First-principles data

HSE06 hybrid DFT predicts that Mo2 Se3 Te3 W1 (space group #8) has a computed E_gap of 1.22 eV.
DFT (PBEsol) predicts that a germanium-for-antimony substitution in hexagonal rubidium antimonide (space group #194) (1 in 6) (remark: doubtful: the moment doesn't fit the electron count, so bands are partly filled on this k-mesh) has a total magnetic moment per cell of 1.249 μB and a maximum site-projected spin moment of 0.312 μB.
PBE+D3(BJ) gives Ga1 In1 Se1 Te1 (space group #156) an enthalpy of formation of -0.38 eV/atom.
PET-OMat-S (machine-learned potential) predicts that Au1 In1 Te2 (space group #160) has a Hill-averaged shear modulus G_H of 10.72 GPa, an E_Hill of 28.69 GPa, a second-order elastic constant C11 of 68.60 GPa, a second-order elastic constant C12 of 42.72 GPa, a second-order elastic constant C13 of 10.61 GPa and a second-order elastic constant C33 of 33.55 GPa.
DFT (PBE) gives GaAl3N4 (space group R-3m) a V/N of 8.8 Å³/atom.
DFT (PBEsol) gives a neutral vacant sulfur site (site 1 of 2) in Al1 In3 S6 (space group #146) (30-atom cell, from the pure elements) a defect formation enthalpy ΔH_f of 2.15 eV.
DFT (PBEsol) predicts that Cu2ZnGeSe4 (copper zinc germanium selenide) (space group #82) has a unit cell dimension a of 5.580 angstrom and a lattice parameter c of 11.05 angstrom. Experiment gives it a = 5.603, c = 11.045 Å (kesterite).
r2SCAN meta-GGA gives a (110) slab of rutile germania (space group #136) (9.5 Å film) (remark: doubtful: it includes the strain energy of another functional's geometry) a specific surface energy of 1.23 J/m^2.
r2SCAN+D4 gives a (010) slab of Be3 S1 Se2 Te1 Zn1 (space group #8) (3.8 Å film) a VBM depth below vacuum of 5.74 eV.
DFT (PBE) predicts that a neutral vacant oxygen site (next to 2 Ti and 1 W) in Nb1 O8 Ti2 W1 (space group #65) (24-atom cell) has a DOS near E_F (about ±0.4 eV) of 0.464 states/eV per atom.
DFT (PBE) gives C1 Hf1 N2 Ti2 (space group #107) (remark: doubtful: the k-mesh, or the interpolation on it, may be too coarse) a DOS near E_F (about ±0.4 eV) of 0.316 states/eV per atom.
DFT-LDA gives a sheet of ZrSSe (space group P-3m1) (3 layers) (remark: doubtful) a VBM depth below vacuum of 5.91 eV.
MACE-MPA-0+D3(BJ) (machine-learned potential) predicts that Bi4 S3 Se3 (space group #12) has a Hill-averaged shear modulus G_H of 16.63 GPa, an E_Hill of 43.13 GPa and a Poisson's ratio (Voigt–Reuss–Hill average) of 0.297.
r2SCAN meta-GGA gives S1 Se1 Te2 W2 (space group #156) a computed largest eigenvalue gap in the neighborhood of the Fermi level of 0.591 eV and a computed occupied-unoccupied gap of 0.591 eV.
DFT-LDA gives a free-standing 2D crystal of I6 Mn1 Ti1 (space group #146) (2 layers) an electron affinity (EA) of 5.41 eV.
DFT (PBE) gives Se3 Te1 W2 (space group #12) (remark: doubtful: it includes the strain energy of another functional's geometry) an enthalpy of formation of -0.38 eV/atom.
SevenNet-l3i5 (machine-learned potential) gives Ag2SeO4 (silver selenate) (space group #70) a V/N of 15.6 Å³/atom. When Ag2SeO4 (Fddd) is measured, the volume is 14.60 Å³/atom (diffraction).
r2SCAN meta-GGA gives a (110) slab of Mg1 Ni2 Sn1 (space group #225) (6.5 Å film) a DOS near E_F (about ±0.2 eV) of 0.570 states/eV per atom.
MACE-MPA-0+D3(BJ) (machine-learned potential) gives Sn3SiC4 (space group P-43m) a v_L (polycrystal) of 6.481 km s⁻¹, a transverse elastic wave velocity in the polycrystal of 3.263 km s⁻¹ and an elastic-constant Debye temperature T_D of 446.8 K.
PBE0 predicts that the (0001) surface of 4H-Ge (space group P63/mmc) (19.7 Å film, hydrogen-capped) has a computed E_gap of 1.41 eV.
LAK gives Cd4 Li8 Pd1 Sn3 (space group #221) (remark: doubtful: it includes the strain energy of another functional's geometry) a ΔE_mix vs. Fm-3m Li2CdPd and Fm-3m Li2CdSn of 13.24 meV/atom.
DFT (PBEsol) gives Co1 Ni1 Si4 (space group #123) a unit cell dimension a of 3.769 angstrom, a lattice parameter c of 5.339 angstrom, a crystal density of 5.036 g cm⁻³, an average nearest-neighbour interatomic distance of 2.300 angstrom and a minimum interatomic distance of 2.296 angstrom.
r2SCAN meta-GGA predicts that a (001) slab of CdSb (cadmium antimonide) (space group #61) (4.3 Å film) has a VBM depth below vacuum of 4.57 eV.
r2SCAN meta-GGA predicts that the (111) surface of L12 LaPd3 (space group Pm-3m) (7.2 Å film) has an E_vac − E_F of 3.56 eV.